DFT results

r²SCAN run on BaW24Al6B24 (P-42m) finished: magnetic moment = 0.00 μB/atom
r²SCAN run on Fe2Al3 (I4/mmm) finished: formation energy = -0.20 eV/atom
GGA-PBEsol run on Ga3InZn14O20 (No. 10) finished: computed least direct gap = 0.88 eV
r²SCAN run on VNb2Hf3Ge3 (No. 193), ISPIN = 1 finished: formation energy = -0.42 eV/atom
HSE06+D3 run on HgCu2SiTe3S (No. 8) finished: computed least direct gap = 1.04 eV, computed band gap with spin-orbit coupling = 0.79 eV, density = 6.53 g/cm³, energy above competing phases = 37 meV/atom
r²SCAN run on Sn4BiCa12NaTe18 (No. 123) finished: bulk modulus = 40 GPa
r²SCAN run on Ta40ScSb8Se8 (No. 123) finished: magnetic moment = 0.00 μB/atom
r²SCAN run on Zn2Hf2GeSi (No. 12), (100) slab finished: surface energy = 1.29 J/m2
DD-r²SCANH with spin-orbit coupling run on In2Zn8O11 (No. 71) finished: excess of the least direct gap over the band gap by DD-r2SCANH = 0.09 eV
r²SCAN+rVV10 run on In16Ir3Ni15Cs2Sb4 (No. 160) finished: mean surface energy of the equilibrium shape = 0.32 J/m², share of the equilibrium shape on its main form of face = 81 %, flatness of the equilibrium shape = 7.76, elongation of the equilibrium shape = 1, sphericity of the equilibrium shape = 0.49, formation energy of a 5 nm particle = -0.122 eV per atom
G0W0 from r²SCAN run on Ti4Ga2NaKO12 (No. 11) finished: computed band gap by G0W0 = 5.36 eV
r²SCAN run on metamunirite (VNaO3) finished: formation energy = -2.44 eV/atom [experiment: VNaO3 (C2/c): formation enthalpy = -1145.8 kJ/mol (298 K)]
r²SCAN run on ThAl4C4 (P4/n) finished: volume = 12.5 Å³/atom
r²SCAN run on Tc3WC2 (No. 194) finished: bulk modulus = 359 GPa
r²SCAN run on Ga2Ni7O10 (No. 2), (-212) slab finished: surface energy = 1.07 J/m2
r²SCAN run on Ta4Cu2NaO12 (No. 59) finished: shear modulus = 108 GPa, Young's modulus = 274 GPa
r²SCAN+rVV10 run on Hf5Rb4O12 (No. 148) finished: density = 7.06 g/cm³, cohesive energy = 6.58 eV/atom
BEEF-vdW run on CuHgTeI (Pmma), compare: mixture (remark: relaxed again to a c axis 7% longer than its try's) finished: formation energy in BEEF-vdW = -0.121 eV per atom, spread of the formation energy over BEEF-vdW's ensemble = 0.066 eV per atom, spread of the energy above the mixture of its competing phases = 15 meV per atom, share of the ensemble in which it lies below the mixture of its competing phases = 63 %
r²SCANh run on PbSr32Ge7N32 (No. 5) finished: formation energy = -0.71 eV/atom
r²SCAN run on FeAsO4 (C2221) finished: volume = 16.2 Å³/atom [experiment: FeAsO4 (P21/c): volume = 12.36 Å³/atom (diffraction)]
HSE run on Zn18NiS18 (P3m1) finished: magnetic moment = 0.00 μB/atom
r²SCAN run on AlMn3C (No. 63) finished: largest atomic moment = 2.99 μB, magnetisation = 1.61 T, size of the spin polarisation at Fermi level = 35 %, lead of parallel spins over the best other order = 47 meV per magnetic atom [experiment: AlMn3C (perovskite type, Pm-3m): ordered moment = 1.25 μB (for Mn); AlMn3C (Pm-3m): net moment = 0.72 μB/atom (extrapolated to 0 K, from the saturation magnetisation, on an induction-melted alloy)]
r²SCAN run on Tc2Ti15Ca15O48 (No. 1) finished: magnetic moment = 0.07 μB/atom
r²SCAN run on Al3YLa12N6 (No. 123) finished: magnetic moment = 0.00 μB/atom